Calculated properties

Q: What does r²SCAN give for Ni4CuIn (F-43m) (remark: not the ground state; doubtful)?
A: The density of electronic states g(E) within roughly 0.4 eV on either side of the Fermi level is 0.939 states/eV per atom.

Task: estimate the GGA-PBEsol result for a slab cut parallel to the (001) plane of MgLa3Al (~11 Å slab cut parallel to {110} of the tetragonal parent structure, with Lu occupying the outermost La sites).
Answer: WF 3.52 eV

Q: What does GGA-PBEsol give for the (101) surface of Mo2Ni (I4/mcm) (3.7 Å film)?
A: The specific surface energy is 2.91 J/m2.

Q: What does r²SCAN give for Hf6ZrTi2(10-10) surface (P6/mmm) (4.2 Å thick film)?
A: The calculated band gap is 0.00 eV.

Q: What does r²SCAN give for the (11-20) surface of SnSi3C2Ge2 (P3m1) (9.0 Å film)?
A: The ionization potential (IP) is 4.89 eV.

Q: What does vdW-DF give for the point defect Ga_Sn in Fe2MnSnN (P4/mmm) (dopant: Ga, 25%)?
A: The largest on-site spin moment is 1.322 μ_B.

Q: What does HSE give for the (010) surface of Mg5VO6 (C2/m) (13.4 Å film)?
A: The calculated band gap is 0.00 eV.

Q: What does PET-OMAD-S (machine-learned potential) give for the point defect In_B (3-fold site) in alpha-lanthanum metaborate (on 1 of 12 sublattice sites)?
A: The ΔE_sub is 3.56 eV.

Task: estimate the HSE result for silver antimony disulfide (AgSbS2) (Pnma).
Answer: mean atomic volume 24.0 A^3/atom
In the lab, AgSbS2 (C2/c) shows a volume of 23.17 Å³/atom (diffraction).

Task: estimate the GGA-PBEsol result for the neutral point defect Ga_Ni in Ca3Ni2Ga3 (P-1) (supercell size: 32 atoms).
Answer: density of electronic states g(E) within roughly 0.4 eV on either side of the Fermi level 0.527 states/eV per atom

Task: estimate the r²SCAN result for the point defect Fe_V (site 4 of 4) in vanadium(IV) oxyfluoride (VOF2) (P1) (on 1 of 12 sublattice sites).
Answer: net μ_spin per cell 15 μ_B and largest on-site spin moment 4.087 μ_B

Task: estimate the vdW-DF result for the neutral point defect H_i in vacancy-ordered double perovskite cesium hexaiodotellurate(IV) (supercell size: 36 atoms).
Answer: calculated maximum bandgap in the neighbourhood of the Fermi energy 0.629 eV and calculated HOMO-LUMO energy gap ΔE_HL 0.000 eV
As measured, undoped Cs2TeI6 (Fm-3m) has an optical gap of 1.59 eV (approximate, UV-visible diffuse reflectance).

Task: estimate the r²SCAN result for a neutral Au-on-Ag antisite in CsAgAu2Se2 (C2/m) (36-atom cell).
Answer: maximum host-atom displacement Δr_max 0.100 Å

Task: estimate the PBEsol+DMFT result for RhPtO2 (R-3m).
Answer: highest long-lived on-site d-electron moment in the paramagnetic (PM) phase 0.000 μ_B, maximum equal-time d-shell moment 1.029 μ_B and quasiparticle mass renormalisation 1.002

Q: What does r²SCAN give for the point defect O_N (site 1 of 2) in In4N2PAs (P1) (on 1 of 8 sublattice sites)?
A: The lattice parameter a is 3.885 Å, the lattice constant b is 6.888 Å, the lattice parameter c is 6.779 Å and the relative change in mean atomic volume is 2.121 %.

Q: What does r²SCAN give for the point defect Pb_Ga (3-fold site) in Ba2Sr3InGa5 (P-6m2) (on 1 of 20 sublattice sites)?
A: The ΔE_sub is 0.00 eV.

Q: What does r²SCAN give for BaYIn2 (P4/mmm)?
A: The formation energy is -0.59 eV/atom.

Q: What does HISS give for Mg4La2PtPd(010) surface (Amm2) (8.5 Å thick film)?
A: The WF is 3.25 eV.

Task: estimate the r²SCAN result for the point defect Zn_Cd in Pt3CdO6 (Cmmm) (on 1 of 4 sublattice sites).
Answer: lattice parameter a 7.199 Å, lattice constant b 10.12 Å, lattice parameter c 3.186 Å, average nearest-neighbor distance at the 8-coordinate dopant site 2.316 Å and relative change in mean atomic volume -1.089 %

Q: What does rVV10 give for Pd2SeS3 (P2_1)?
A: The mean S NN distance is 2.170 Å.

Q: What does r2SCAN+SOC give for BaAu2SnS4 (I222)?
A: The directional harmonic mean hole mass ⟨1/m_h*⟩⁻¹ is 0.829 mₑ.

Task: estimate the HISS result for Cu6InSn(11-20) surface (P-6m2) (8.1 Å thick film) (remark: doubtful: it includes the strain energy of another functional's geometry).
Answer: specific surface energy 1.16 J/m2

Task: estimate the DD-r2SCANH result for Ca2Al2Se5 (P-3m1).
Answer: calculated maximum bandgap in the neighbourhood of the Fermi energy 2.313 eV and calculated HOMO-LUMO energy gap ΔE_HL 2.313 eV

Task: estimate the HISS result for a neutral Hf-on-Ti antisite in a sheet of Hf2TiSe6 (36-atom cell).
Answer: ionization potential (IP) 6.29 eV